PBE gives ordered GaP₀.₂As₀.₈ (space group #160) an electron band mass of 0.03 m0.
As measured, Bi4Se3 (R-3m) has a volume of 30.08 Å³/atom (diffraction). PBE predicts that Bi4Se3 (space group R-3m) has an atomic volume of 32.0 Å³ per atom.
PBEsol predicts that ordered YIn₀.₅Ga₀.₅Se₃ (space group #187) (at 2 GPa) has a relative volume change of -2.941 %.
PBE gives Fe₂Ni₂PdPt (space group #10) an electronic density of states near the Fermi level (within about 0.2 eV) of 0.865 states/eV per atom, a spin polarisation near the Fermi level of -57.93 % and a largest local spin magnetic moment μ_spin of 2.901 Bohr magnetons.
PBE+D4 predicts that CuAu-ordered AlGaN2 (space group P-4m2) (remark: without LO-TO splitting) has an ω_max(Γ) of 696 cm⁻¹.
r2SCAN predicts that BiNa₂O₆Sb (space group #146) (+1% biaxial strain in the (0001) plane, other dimensions held) (remark: doubtful) has a directional harmonic mean hole mass ⟨1/mh*⟩⁻¹ of 5.623 m0.
GLLB-SC predicts that Cd₂O₈SSe (space group #38) (+1.6% biaxial strain in the (001) plane, other dimensions held) has a calculated direct band gap of 4.418 eV.
PBE predicts that ZrTa2 (space group Fmmm) (remark: without LO-TO splitting) has an ω_max(Γ) of 140 cm⁻¹.
optB86b-vdW gives ordered LiTa₀.₅Nb₀.₅S₃ (space group #146) (remark: doubtful: it includes the strain energy of another functional's geometry) a formation energy of -1.10 eV/atom.
optB88-vdW gives N₆VZr₅ (space group #12) a magnetic moment of 0.14 μB/atom.
GFN1-xTB (tight binding) gives ordered Hf₀.₂₅Ti₀.₇₅N (space group #123) (+1% biaxial strain in the (001) plane, other dimensions held) a strain energy of 3.431 meV per atom and an average in-plane stress (tensile positive) of 5.128 GPa.
PBE+U predicts that Cd6MnO8 (space group Fm-3m) has a lattice parameter along the a axis of 9.413 angstrom.
PW91 predicts that chalcopyrite MgSnAs2 (space group I-42d) has an atomic volume of 28.5 Å³ per atom.
PBE0@PBE gives AsAl2BN4 (space group Cm) (at 6 GPa) a calculated energy band gap of 2.45 eV.
PET-MAD-S 1.6 (machine-learned potential) predicts that LiGaF4 (space group P-43m) has a lowest optical-branch frequency at the BZ center (negative for an imaginary mode) of 138.8 cm⁻¹.
GW (G0W0@PBE) predicts that PbS₄Si (space group #82) (on the lattice of GeSiS4) has a calculated energy band gap of 1.25 eV.